GdFeO3-type lanthanum vanadite (-1% equibiaxial strain in (001)) was studied in DFT (PBE), where its maximum first-shell O–neighbour separation r_max equals 2.012 Å and its lattice strain perpendicular to the (001) planes equals 0.944 %.
Within DFT (PBE), orthorhombic MnRuIrSn7 (No. 42) is found to have a net magnetization of 0.0 μB per atom.
orthorhombic CaFeOS (No. 36) (-0.5% equibiaxial strain in (001)) was studied in DFT (PBE), where its net magnetization equals 0.0 μB per atom.
Within DFT (PBEsol), orthorhombic lithium orthotitanate (Li4TiO4) (No. 63) is found to have a lattice constant a of 7.891 Å, a lattice parameter b of 7.375 Å, a cell parameter along the c axis of 6.109 Å, a density ρ of 2.608 g/cm^3 and a mean nearest-neighbour distance of 1.878 Å.
BaSrHfTiO6 (Pmm2) was studied in DFT (PBE) (remark: doubtful), where its hole effective mass (harmonic mean over directions) equals 1.290 m_0.
Within mBJ, cubic magnesium orthosilicate (Mg2SiO4) (No. 227) (uniaxial strain ε = -2.4% along [110]) is found to have a hole effective mass (harmonic mean over directions) of 2.277 m_0.
Within DFT (PBEsol), rhombohedral NaTaN2 (No. 166) (fixed CuTaN2 cell) is found to have a me* of 0.76 m_0.
Na2Hf3Cl8 (R3m) (+1.5% biaxial strain in the (11-20) plane) was studied in DFT (PBEsol), where its E(ε) − E(0) equals 1.669 meV atom⁻¹ and its mean in-plane normal stress in the tension-positive convention equals 0.949 GPa.
tetragonal ordered Rb0.5Li0.5GeCl3 (No. 123) (under 3 GPa) was studied in hybrid DFT (HSE06), where its calculated band gap equals 0.7 eV.
Within DFT (PBE), cubic SrSnSe2 (No. 227) is found to have a ΔHf of -1.2 eV atom⁻¹.
When Ga2O3 (C2/m) is measured, the band gap is 4.9 eV (direct). Within DFT (PBE), CaIrO3-type Ga2O3 (Cmcm) is found to have a calculated band gap of 1.5 eV.
Experimentally, Pd (Fm-3m) has a volume of 14.71 Å³/atom (diffraction). dhcp palladium was studied in DFT (PBEsol), where its volume per atom equals 15 Å³ per atom.